Simulation summary

crystal  space group  functional  result  expt.
SrNi2GeSi  I4mm  DFT-PBEsol  resistivity of a square wire of width 8 nm at room temperature 34.1 uOhm cm  -
magnesium antimonate (MgSb2O6)  P-31m  DFT-HSE06  calculated VBM–CBM gap 4.23 eV  MgSb2O6 (P42/mnm): band gap = 4.05 eV (powder, UV-vis diffuse reflectance)